Computed values

At the DFT-PBEsol level, CaSn2S3 in No. 139 shows an elastic constant C44 of 18.58 GPa, a Poisson's ratio (Hill average) of 0.268, a longitudinal speed of sound in a polycrystal of 4.867 km/s, a transverse speed of sound in a polycrystal of 2.741 km/s and an elastic Debye temperature of 317.4 K.
According to PET-OMat-S (machine-learned potential), silver aluminium telluride in No. 115 has an elastic constant C44 of 21.08 GPa, a Poisson's ratio (Hill average) of 0.336, a longitudinal speed of sound in a polycrystal of 3.518 km/s, a transverse speed of sound in a polycrystal of 1.750 km/s and an elastic Debye temperature of 185.2 K.
At the PET-OMat-S (machine-learned potential) level, AgAl5 in No. 164 shows an elastic constant C44 of 28.81 GPa, a Poisson's ratio (Hill average) of 0.345, a longitudinal speed of sound in a polycrystal of 5.248 km/s, a transverse speed of sound in a polycrystal of 2.550 km/s and an elastic Debye temperature of 334.4 K.
At the SevenNet-0+D3(BJ) (machine-learned potential) level, Hf2SnS5Se in No. 156 shows an elastic constant C44 of 10.95 GPa and a Poisson's ratio (Hill average) of 0.277.
According to PET-OMAD-S+D3(BJ) (machine-learned potential), Cs2PbClBr5 in No. 107 has an elastic constant C44 of 11.82 GPa, a Poisson's ratio (Hill average) of 0.276, a longitudinal speed of sound in a polycrystal of 2.376 km/s, a transverse speed of sound in a polycrystal of 1.322 km/s and an elastic Debye temperature of 137.8 K.
At the PET-OMat-S (machine-learned potential) level, ordered In0.375Ga0.625N in No. 156 shows an elastic constant C44 of 65.66 GPa, a Poisson's ratio (Hill average) of 0.268, a Vickers hardness (empirical estimate) of 11.86 GPa, a longitudinal speed of sound in a polycrystal of 6.295 km/s, a transverse speed of sound in a polycrystal of 3.542 km/s and an elastic Debye temperature of 494.6 K.
At the PET-OMAD-S (machine-learned potential) level, BaPtGa3 in No. 107 shows an elastic constant C44 of 32.48 GPa, a Poisson's ratio (Hill average) of 0.324, a longitudinal speed of sound in a polycrystal of 3.482 km/s, a transverse speed of sound in a polycrystal of 1.776 km/s and an elastic Debye temperature of 213.6 K.
At the SevenNet-0 (machine-learned potential) level, Ta3Pd2 in No. 139 shows an elastic constant C44 of 41.78 GPa and a Poisson's ratio (Hill average) of 0.446.
At the MACE-MPA-0 (machine-learned potential) level, ordered GaP0.2As0.8 in No. 82 shows an elastic constant C44 of 48.97 GPa, a Poisson's ratio (Hill average) of 0.273, a Vickers hardness (empirical estimate) of 5.660 GPa, a longitudinal speed of sound in a polycrystal of 4.949 km/s, a transverse speed of sound in a polycrystal of 2.766 km/s and an elastic Debye temperature of 322.2 K.
At the MACE-MPA-0 (machine-learned potential) level, Ba4SiP in No. 123 shows an elastic constant C44 of 7.47 GPa, a Poisson's ratio (Hill average) of 0.329, a longitudinal speed of sound in a polycrystal of 3.182 km/s, a transverse speed of sound in a polycrystal of 1.606 km/s and an elastic Debye temperature of 157.3 K.
At the PET-MAD-S 1.6 (machine-learned potential) level, In3B2NP4 in No. 160 shows an elastic constant C44 of 48.15 GPa, a Poisson's ratio (Hill average) of 0.278, a Vickers hardness (empirical estimate) of 7.490 GPa, a longitudinal speed of sound in a polycrystal of 5.823 km/s, a transverse speed of sound in a polycrystal of 3.229 km/s and an elastic Debye temperature of 411.7 K.
According to DFT-PBEsol, Mg2ScAg in No. 216 has an elastic constant C44 of 55.35 GPa, a Drude plasma energy (mean over directions) of 3.774 eV, a resistivity times mean free path, ρλ (mean over directions) of 16.50 10⁻¹⁶ Ω m², a Poisson's ratio (Hill average) of 0.285, a longitudinal speed of sound in a polycrystal of 4.913 km/s and a transverse speed of sound in a polycrystal of 2.696 km/s.
According to PET-OMat-S (machine-learned potential), SrPd2Ga3 in No. 191 has an elastic constant C44 of 37.81 GPa, a Poisson's ratio (Hill average) of 0.299, a longitudinal speed of sound in a polycrystal of 4.233 km/s, a transverse speed of sound in a polycrystal of 2.268 km/s and an elastic Debye temperature of 281.0 K.
At the MACE-MPA-0 (machine-learned potential) level, Ir3Ga2Al in No. 123 shows an elastic constant C44 of 91.67 GPa, a Poisson's ratio (Hill average) of 0.377, a longitudinal speed of sound in a polycrystal of 4.816 km/s, a transverse speed of sound in a polycrystal of 2.139 km/s and an elastic Debye temperature of 298.1 K.
According to SevenNet-0 (machine-learned potential), NaBaNb2O6 in P4/mmm has an elastic constant C44 of 67.11 GPa, a Poisson's ratio (Hill average) of 0.287, a longitudinal speed of sound in a polycrystal of 7.215 km/s, a transverse speed of sound in a polycrystal of 3.941 km/s and an elastic Debye temperature of 547.8 K.
According to DFT-HSE06, NaSrAlH6 in No. 216 has an elastic constant C44 of 25.39 GPa, a Poisson's ratio (Hill average) of 0.212, a longitudinal speed of sound in a polycrystal of 5.420 km/s, a transverse speed of sound in a polycrystal of 3.278 km/s and an elastic Debye temperature of 481.8 K.
At the SevenNet-l3i5 (machine-learned potential) level, LiSnNO in No. 160 shows an elastic constant C44 of 24.91 GPa, a Poisson's ratio (Hill average) of 0.291, a longitudinal speed of sound in a polycrystal of 5.096 km/s, a transverse speed of sound in a polycrystal of 2.766 km/s and an elastic Debye temperature of 382.5 K.
According to PET-OMat-S (machine-learned potential), ZrNbC in No. 189 has an elastic constant C44 of 112.3 GPa, a Poisson's ratio (Hill average) of 0.309, a longitudinal speed of sound in a polycrystal of 6.376 km/s, a transverse speed of sound in a polycrystal of 3.350 km/s and an elastic Debye temperature of 458.5 K.
According to PET-OMat-S (machine-learned potential), VPt2Ag in No. 123 has an elastic constant C44 of 73.66 GPa, a Poisson's ratio (Hill average) of 0.320, a longitudinal speed of sound in a polycrystal of 4.191 km/s, a transverse speed of sound in a polycrystal of 2.155 km/s and an elastic Debye temperature of 288.8 K.
According to PET-OMAD-S (machine-learned potential), MgCd2SeTe2 in No. 156 has an elastic constant C44 of 11.29 GPa, a Poisson's ratio (Hill average) of 0.354, a longitudinal speed of sound in a polycrystal of 3.366 km/s, a transverse speed of sound in a polycrystal of 1.600 km/s and an elastic Debye temperature of 169.5 K.
According to DFT-PBEsol, KNaNb2O6 in R3m has an elastic constant C44 of 16.29 GPa, a highest zone-centre vibration of the computed cell of 908.8 cm⁻¹, a Poisson's ratio (Hill average) of 0.406, a longitudinal speed of sound in a polycrystal of 6.330 km/s, a transverse speed of sound in a polycrystal of 2.524 km/s and an elastic Debye temperature of 365.7 K. As measured, KNaNb2O6 (alloy, Amm2) has a Debye temperature of 513.1 K (from elastic constants, ultrasonic interferometry at 2.7-10.8 GPa).
According to PET-OMAD-S (machine-learned potential), CuIn4AlTe8 in No. 111 has an elastic constant C44 of 23.14 GPa, a Poisson's ratio (Hill average) of 0.262, a longitudinal speed of sound in a polycrystal of 2.912 km/s, a transverse speed of sound in a polycrystal of 1.654 km/s and an elastic Debye temperature of 171.0 K.
According to PET-OMat-S (machine-learned potential), In4GaN2Sb3 in No. 160 has an elastic constant C44 of 14.80 GPa, a Poisson's ratio (Hill average) of 0.368, a longitudinal speed of sound in a polycrystal of 3.296 km/s, a transverse speed of sound in a polycrystal of 1.506 km/s and an elastic Debye temperature of 170.4 K.
At the PET-OMat-S (machine-learned potential) level, K4Na2PBi in No. 187 shows an elastic constant C44 of 7.60 GPa, a Poisson's ratio (Hill average) of 0.267, a longitudinal speed of sound in a polycrystal of 3.121 km/s, a transverse speed of sound in a polycrystal of 1.760 km/s and an elastic Debye temperature of 176.3 K.
At the DFT-PBEsol level, CdPbN2 in No. 122 shows an elastic constant C44 of 57.47 GPa, a Poisson's ratio (Hill average) of 0.348, a longitudinal speed of sound in a polycrystal of 4.282 km/s, a transverse speed of sound in a polycrystal of 2.066 km/s and an elastic Debye temperature of 270.1 K.
At the PET-OMAD-S (machine-learned potential) level, ordered Cd0.8Hg0.2Se in No. 82 shows an elastic constant C44 of 21.97 GPa, a Poisson's ratio (Hill average) of 0.368, a longitudinal speed of sound in a polycrystal of 3.401 km/s, a transverse speed of sound in a polycrystal of 1.555 km/s and an elastic Debye temperature of 171.3 K.
At the PET-OMat-S (machine-learned potential) level, Ba2ZnIn in P4/mmm shows an elastic constant C44 of 15.53 GPa, a Poisson's ratio (Hill average) of 0.307, a longitudinal speed of sound in a polycrystal of 2.690 km/s, a transverse speed of sound in a polycrystal of 1.418 km/s and an elastic Debye temperature of 141.0 K.
According to SevenNet-0 (machine-learned potential), TiPtGe in No. 187 has an elastic constant C44 of 41.74 GPa, a Poisson's ratio (Hill average) of 0.412, a longitudinal speed of sound in a polycrystal of 4.098 km/s, a transverse speed of sound in a polycrystal of 1.587 km/s and an elastic Debye temperature of 214.9 K.
According to PET-OMat-S+D3(BJ) (machine-learned potential), InAl7As5Sb3 in R3m has an elastic constant C44 of 27.62 GPa, a Poisson's ratio (Hill average) of 0.281, a Vickers hardness (empirical estimate) of 4.739 GPa, a longitudinal speed of sound in a polycrystal of 4.949 km/s, a transverse speed of sound in a polycrystal of 2.732 km/s and an elastic Debye temperature of 306.9 K.
According to PET-OMAD-S (machine-learned potential), trititanium tetranitride in No. 166 has an elastic constant C44 of 100.2 GPa, a Poisson's ratio (Hill average) of 0.342, a longitudinal speed of sound in a polycrystal of 8.276 km/s, a transverse speed of sound in a polycrystal of 4.055 km/s and an elastic Debye temperature of 635.4 K.
At the PET-OMAD-S (machine-learned potential) level, SrZrAu2Zn2 in No. 164 shows an elastic constant C44 of 20.05 GPa, a Poisson's ratio (Hill average) of 0.312, a longitudinal speed of sound in a polycrystal of 3.547 km/s, a transverse speed of sound in a polycrystal of 1.853 km/s and an elastic Debye temperature of 224.0 K.
At the DFT-PBEsol level, HfScCu in P4/mmm shows an elastic constant C44 of 45.72 GPa, a Drude plasma energy (mean over directions) of 3.616 eV, a Drude plasma energy (in the basal plane) of 3.979 eV, a Drude plasma energy (along c) of 2.752 eV, a resistivity times mean free path, ρλ (mean over directions) of 9.486 10⁻¹⁶ Ω m² and a resistivity times mean free path, ρλ (in the basal plane) of 8.017 10⁻¹⁶ Ω m².